PET-MAD-S 1.6 (machine-learned potential) gives Li2CuAgF4 (space group #164) (2:2 superlattice) a ΔHf of -2.13 eV atom⁻¹. GGA-PBEsol predicts that NiPdAgSn (space group P4/mmm) (2 + 2 superlattice) has a ΔHf of -0.25 eV atom⁻¹. HSE03 predicts that a sheet of CuI (two layers, parallel, I over I) has a calculated Eg of 2.88 eV. LAK gives NiSe (space group #160) a DOS near EF (about ±0.4 eV) of 0.517 states/eV per atom. PET-MAD-S 1.6 (machine-learned potential) predicts that CuPt (space group #123) (3:3 superlattice) has a mean atomic volume of 13.5 Å³ per atom. SCAN gives Th2SiGeTe2 (space group #129) (2:2 superlattice) a calculated Eg of 0.00 eV. GFN1-xTB (tight binding) gives InGaAl2P4 (space group #6) (2:2 superlattice) a mean atomic volume of 22.7 Å³ per atom. r2SCAN+D3(BJ) gives Al4SbAsBi2 (space group P-4m2) (1 + 1 superlattice) (remark: doubtful: it includes the strain energy of another functional's geometry) a ΔHf of -0.16 eV atom⁻¹. GLLB-SC predicts that SrSeS (space group #65) (1:1 superlattice) has a directionally averaged hole effective mass (harmonic mean) of 0.973 m₀. rev-vdW-DF2 gives a sheet of MoTe2 (two layers, turned 180°, Te over a hollow) a calculated smallest direct gap of 1.101 eV. DFT-LDA gives ZnCdHg4S2Te4 (space group #156) (1:1 superlattice) a mean atomic volume of 29.4 Å³ per atom. HSE predicts that a freestanding sheet of InSbSe2Te (bilayer, parallel stacking, Te over Se) has a calculated Eg of 0.15 eV. vdW-DF-C09 predicts that ferroelectric LiTaO3 (space group #161) has a calculated Eg of 3.70 eV. Experimentally, it has a band gap of 4.6 eV. B3LYP gives TaNbO4F2 (space group Pmma) (2 + 2 superlattice) a calculated Eg of 2.93 eV. rev-vdW-DF2 gives a freestanding sheet of Bi2SeTe2 (bilayer, parallel stacking, Te over Se) (remark: doubtful) an IP of 5.93 eV. DFT-LDA gives A15 Mo3Si (space group Pm-3n) a mean atomic volume of 14.2 Å³ per atom. When it is measured, the volume is 14.64 Å³/atom (diffraction). HSE06+D3(BJ) gives a sheet of SnS2 an electron affinity of 4.91 eV. GGA-PBE predicts that MgCuCo2N (space group P4/mmm) (2 + 2 superlattice) (remark: doubtful: the cell may not be fully relaxed) has a net spin moment of 0.43 μB/atom. rev-vdW-DF2 gives a freestanding sheet of InSe (bilayer, one layer rotated by 180°, Se directly above In) an electron affinity of 4.96 eV. MACE-MPA-0 (machine-learned potential) gives La2Pt4AlGeSi2 (space group #11) (2:2 superlattice) a bulk elastic modulus of 113 GPa. GGA-PBEsol predicts that MnCdSn2N2P2 (space group P3m1) (1 + 1 superlattice) has a mean atomic volume of 17.8 Å³ per atom. DFT-LDA gives TiMoSi2 (space group #187) (remark: doubtful: it includes the strain energy of another functional's geometry) a ΔHf of -0.43 eV atom⁻¹. GGA-PBEsol gives Co3Si2 (space group #187) a calculated density of 6.735 g/cm3, an average nearest-neighbour interatomic distance of 2.253 Å, a lattice parameter a of 3.750 Å, a cell length c of 4.717 Å and a mean interatomic distance between silicon and its 3 nearest neighbouring atoms of 2.277 Å. PET-OMAD-S (machine-learned potential) gives SrLaGe4 (space group #191) (1:1 superlattice) a ΔHf of -0.58 eV atom⁻¹. GGA-PBEsol gives ScAlB2N4 (space group #156) (1:1 superlattice) a directionally averaged hole effective mass (harmonic mean) of 0.790 m₀. DFT-LDA gives a freestanding sheet of WSSe (bilayer, one layer rotated by 180°, S directly above W) (remark: doubtful) an electron affinity of 3.59 eV. HSE06@PBE gives Sr2SeS (space group #123) (3:3 superlattice) a calculated Eg of 3.21 eV. GGA-PBE predicts that Cs2AgAuO2 (space group C2/m) (1 + 1 superlattice) has a mean atomic volume of 32.7 Å³ per atom. r²SCAN predicts that Pb2Si2CGe3 (space group #25) has a calculated density of 6.310 g/cm3, an average nearest-neighbour interatomic distance of 2.255 Å, a lattice parameter a of 3.999 Å, a unit-cell edge length b of 7.105 Å, a cell length c of 6.488 Å and a mean interatomic distance between lead and its 2 nearest neighbouring atoms of 2.616 Å. MACE-MPA-0 (machine-learned potential) predicts that Na2GaAlO4 (space group P-3m1) has a maximum zone-centre phonon frequency ω_max of the modelled cell of 656.8 cm-1. GGA-PBEsol gives rutile VO2 (space group #136) a ΔHf of -2.47 eV atom⁻¹. Experiment gives VO2 (P42/mnm) a formation enthalpy of -713 kJ/mol (tetragonal). MACE-MPA-0 (machine-learned potential) predicts that Ba2SnGeO6 (space group #123) (1:1 superlattice) has a shear modulus (VRH average) of 88.79 GPa and an E_VRH of 218.8 GPa.